First-principles data

With SevenNet-l3i5 (machine-learned potential), we obtain for Mg2GeZnO4 (R3m) a cell volume per atom of 10.6 Å³/atom.

Calculations on HfAg5Sn2 (Pmm2) (-1% biaxial strain in the (100) plane) with DFT (PBEsol) yield a cell volume per atom of 18.5 Å³/atom.

Calculations on GaB5N4P2 (Amm2) with MACE-MPA-0+D3(BJ) (machine-learned potential) (remark: doubtful: it relaxed to a cell whose proportions differ from the given one's by over 8%) yield a cell volume per atom of 12.0 Å³/atom.

With DFT (PBE), we obtain for Cr2PSi (P-6m2) a cell volume per atom of 12.4 Å³/atom.

With DFT-LDA, we obtain for CeRu4P12 (Im-3) (at a pressure of 6 GPa) a cell volume per atom of 14.4 Å³/atom.

With DFT (PBEsol), we obtain for Hf5Si3 (P6_3/mcm) a cell volume per atom of 18.0 Å³/atom.

Calculations on CoNi3Sn4 (P2/m) with DFT (PBEsol) yield a cell volume per atom of 16.7 Å³/atom.

With DFT-LDA, we obtain for ordered Cd0.75Zn0.25Se (Cm) a cell volume per atom of 25.9 Å³/atom.

With DFT (PBE), we obtain for PdFeCo3Ni3 (P4mm) a cell volume per atom of 11.7 Å³/atom.

As measured, unstrained Hf2Cu (I4/mmm) has a volume of 18.64 Å³/atom (diffraction). Calculations on MoSi2-type Hf2Cu (I4/mmm) (+0.8% biaxial strain in the (001) plane) with r2SCAN meta-GGA yield a cell volume per atom of 18.7 Å³/atom.

Calculations on Zr2Pd5Zn5 (Cm) ((001) biaxial strain, ε = +0.8%) with PET-OMat-S (machine-learned potential) yield a cell volume per atom of 16.5 Å³/atom.

With PET-OMat-S (machine-learned potential), we obtain for Au3In2Sn (C2/m) a cell volume per atom of 22.7 Å³/atom.

With MEAM (force field), we obtain for Co2Ni5 (Immm) ([100] axis strained uniaxially by -1%) a cell volume per atom of 10.9 Å³/atom.

In the lab, GaN (P63mc) at ambient pressure shows a volume of 11.52 Å³/atom (diffraction). Calculations on gallium nitride (GaN) (P6_3/mmc) (at a pressure of 10 GPa) with DFT-LDA yield a cell volume per atom of 10.3 Å³/atom.

In the lab, unstrained RuO2 (P42/mnm) shows a volume of 10.45 Å³/atom (diffraction). With MACE-MPA-0 (machine-learned potential), we obtain for RuO2 (P42/mnm) (-2.4% biaxial strain in the (001) plane) a cell volume per atom of 10.7 Å³/atom.

Calculations on Pd2Ni2SiGe3 (Pm) with DFT (PBEsol) yield a cell volume per atom of 14.2 Å³/atom.

When unstrained CdTe (F-43m) is measured, the volume is 34.01 Å³/atom (diffraction). With DFT (PBEsol), we obtain for zinc-blende cadmium telluride (F-43m) ([111] axis strained uniaxially by +0.5%) a cell volume per atom of 34.3 Å³/atom.

With GFN1-xTB (tight binding), we obtain for CoNi2Si6 (I4/mmm) (+1% uniaxial strain along [100]) a cell volume per atom of 14.5 Å³/atom.

In the lab, BaTiO3 (P4mm) shows a volume of 12.86 Å³/atom (diffraction). Calculations on tetragonal BaTiO3 (P4mm) with DFT (PBE) yield a cell volume per atom of 13.5 Å³/atom.

With DFT (PBEsol), we obtain for Ga2AlAs3 (I-4m2) a cell volume per atom of 22.7 Å³/atom.

With DFT (PBEsol), we obtain for TiHf2NbC4 (C2/m) a cell volume per atom of 11.3 Å³/atom.

Calculations on ordered Ge0.9Si0.1 (I-4m2) ((001) biaxial strain, ε = +2.4%) with Tersoff (force field) yield a cell volume per atom of 23.1 Å³/atom.

Experimentally, NaSb (P21/c) has a volume of 29.80 Å³/atom (diffraction). Calculations on NaSb (F-43m) with DFT (PBE) yield a cell volume per atom of 42.7 Å³/atom.

Experimentally, TiS2 (P-3m1) has a volume of 18.96 Å³/atom (diffraction). Calculations on titanium disulfide (TiS2) (P-3m1) with r²SCAN+rVV10 yield a cell volume per atom of 19.2 Å³/atom.

With PET-MAD-S 1.6 (machine-learned potential), we obtain for K2HF (P4/mmm) a cell volume per atom of 20.1 Å³/atom.

With PBE+D3(BJ), we obtain for PbMg2I6 (R3m) a cell volume per atom of 36.0 Å³/atom.

Calculations on ordered W0.5Mo0.5Co3 (P-6m2) ([0001] axis strained uniaxially by -2%) with DFT (PBE) yield a cell volume per atom of 11.4 Å³/atom.

Calculations on ordered GaP0.5As0.5 (R-3m) with GFN1-xTB (tight binding) yield a cell volume per atom of 19.0 Å³/atom.

Calculations on Pb5SSeTe3 (I4mm) ([001] axis strained uniaxially by +1.6%) with DFT (PBE) yield a cell volume per atom of 33.3 Å³/atom.

Calculations on ilmenite CdSnO3 (R-3) with PBE+D3(BJ) yield a cell volume per atom of 13.4 Å³/atom.

In the lab, unstrained Ir (Fm-3m) shows a volume of 14.15 Å³/atom (diffraction). Calculations on hexagonal close-packed iridium ((0001) biaxial strain, ε = +1%) with DFT (PBEsol) yield a cell volume per atom of 14.3 Å³/atom.

Experimentally, KCrS2 (R-3m) has a volume of 19.99 Å³/atom (diffraction). With r2SCAN meta-GGA, we obtain for O3-potassium chromium disulfide (spin-unpolarized) a cell volume per atom of 18.9 Å³/atom.